crystal & symmetry & case & functional & remark & result & experiment \\
\hline
cubic BAs & - & - & LDA & - & shear modulus (Hill average) 135.5 GPa; Young's modulus (Hill average) 309.1 GPa; elastic constant C11 289.0 GPa; elastic constant C12 70.77 GPa; elastic constant C44 156.5 GPa & shear modulus 128 GPa (cubic), Young's modulus 388 GPa (cubic, single crystal), C11 285 GPa (cubic, single crystal, 298 K), C12 79.5 GPa (zinc blende, single crystal, from C11 and literature bulk modulus), C44 149 GPa (cubic, single crystal, 298 K) \\
RbNaO & P4/nmm, No. 129 & - & WC & - & calculated band gap 0.88 eV & - \\
SiGe & P63/mmc & +1.2% uniaxial strain along [11-20] & GGA-PBEsol & - & lowest optical phonon at the zone centre (negative if imaginary) 58.52 cm⁻¹ & - \\
MgCdO$_2$ & P4/mmm, No. 123 & - & rev-vdW-DF2 & - & volume 12.3 Å³ per atom & - \\
Cd$_4$Se$_3$S & Pm$\bar{3}$m, No. 221 & (001) biaxial strain, ε$_∥$ = +2%, ε$_⊥$ = 0 & GGA-PBEsol & doubtful & density of states within about 0.2 eV of the Fermi level 0.160 states/eV per atom & - \\
Ga$_2$S$_2$Se & P$\bar{3}$m1, No. 164 & pressure: 1 GPa & PBE+D3(BJ) & - & density of states within about 0.2 eV of the Fermi level 0.416 states/eV per atom & - \\
PtPdSi$_2$ & Pmn2$_1$, No. 31 & - & r²SCAN & - & volume 14.9 Å³ per atom & - \\
alpha-ThSi2-type LaSi$_2$ & - & +4.5% shear, axes [110] and [001] & r²SCAN & - & density of states within about 0.2 eV of the Fermi level 0.430 states/eV per atom; energy relative to the unstrained cell 6.465 meV/atom; shear stress 2.032 GPa & - \\
FePtNi2 & P2/m & - & EAM (force field) & - & lowest optical phonon at the zone centre (negative if imaginary) 58.97 cm⁻¹ & - \\
H$_4$MnO$_2$Br$_2$ & C2/m, No. 12 & uniaxially strained by +3% along [010], zero transverse strain & GGA-PBEsol & not the ground state; doubtful & hole mass (harmonic mean over directions) 1.819 m_e & - \\
TiGeN$_2$O & Cc, No. 9 & +2.25% shear, axes [001] and [100] & GLLB-SC & - & hole mass (harmonic mean over directions) 2.361 m_e & - \\
Hg$_3$S$_2$Se & P3m1, No. 156 & - & MACE-MPA-0 (machine-learned potential) & - & bulk modulus 44 GPa & - \\